Simulation summary

1. Sc2AlN3 (space group C2/c), +1% biaxial strain in the (100) plane: GGA-PBEsol V/N 10 A^3/atom
2. BaNaAgSnSe4 (space group C2), at a pressure of 1 GPa: PET-OMat-S (machine-learned potential) V/N 29 A^3/atom
3. ordered W0.25Mo0.75 (space group R-3m): EAM (force field) V/N 16 A^3/atom
4. In2Hf2O7 (space group C2/m): SevenNet-l3i5 (machine-learned potential) V/N 16 A^3/atom
5. GaSe (space group C2/m): r2SCAN+D3(BJ) (remark: doubtful) V/N 25 A^3/atom; vs experiment: GaSe (P63/mmc): volume = 24.24 Å³/atom (diffraction)
6. monoclinic InSe, ε_[010] = +2.25%, uniaxial: PBE+D3(BJ) V/N 26 A^3/atom
7. Eu2Pt2In (space group C2/c): PBE+U V/N 25 A^3/atom
8. GaAl2 (space group Immm): GGA-PBE V/N 17 A^3/atom
9. Mo6C5 (space group C2/m), ε_[100] = +3%, uniaxial: SevenNet-0 (machine-learned potential) V/N 11 A^3/atom
10. ZnCd2F2Br4 (space group Immm): PBEsol+U V/N 27 A^3/atom
11. InTe (space group Fm-3m): LAK V/N 33 A^3/atom; vs experiment: volume = 29.22 Å³/atom (diffraction)
12. ordered Sc0.4In0.2Al0.2Ga0.2N (space group Cm), under biaxial strain of -1.5% in the (001) plane: GGA-PBE V/N 11 A^3/atom
13. PbHgSTe (space group P4/mmm): RPBE V/N 30 A^3/atom
14. t-HfO2: LDA V/N 11 A^3/atom; vs experiment: HfO2 (P21/c): volume = 11.53 Å³/atom (diffraction)
15. PbSiGe2 (space group F-43m): GGA-PBE V/N 27 A^3/atom
16. ordered PdGe0.5Si0.5 (space group Pmn2_1): MACE-MPA-0 (machine-learned potential) V/N 16 A^3/atom